* Mg4NaP3 (space group R-3m): r²SCAN net magnetic moment μ 0.00 μB/atom
* ZnYAsO (space group P4/nmm), (103) surface plane: r²SCAN (remark: may be polar) specific surface energy 0.94 J m-2
* chalcopyrite-type zinc tin phosphide: QSGW with the vertex vertex-corrected QSGW band gap 1.79 eV, minimum vertical gap E_g,dir at the vertex-corrected QSGW level 1.79 eV; vs experimental value: band gap = 1.45 eV (chalcopyrite), band gap = 1.66 eV (298 K, direct)
* baddeleyite-type hafnium oxide, interstitial H: the study of a defect (r2SCAN, against HSE06's band edges) ΔH_f of the defect at E_F = E_VBM + E_g/2 in its most favorable growth limit 1.10 eV
* double perovskite MgBa2TeO6: the study of doping limits (r2SCAN, against HSE06's band edges) VBM-referenced Fermi energy at the hole-doping limit 0.72 eV
* Sc5NbN6 (space group C2/m): r²SCAN D_calc 4.99 g/cm³, E_compound − E_competing phases 26 meV atom⁻¹, cohesive energy 6.66 eV per atom, electronic density of states at the Fermi level N(E_F) 0.20 per eV per atom
* Pt3Y5 (space group C2/c): r²SCAN formation enthalpy -1.05 eV per atom
* Fe3Ni2 (space group I4/mmm), (105) surface: r²SCAN specific surface energy 2.33 J m-2
* Al5IrSc (space group P4/mmm), (101) surface plane: r²SCAN work function 3.81 eV
* NiGa3(NO2)4(NO3)16 (space group P1): r2SCAN+rVV10 D_calc 2.47 g/cm³, E_compound − E_competing phases 10 meV atom⁻¹, cohesive energy 3.79 eV per atom
* ThPb (space group I41/amd): r²SCAN mean atomic volume 30.8 Å³ per atom; vs experimental value: volume = 29.15 Å³/atom (diffraction)
* MgAg2SiTe4 (space group I-4): r²SCAN net magnetic moment μ 0.00 μB/atom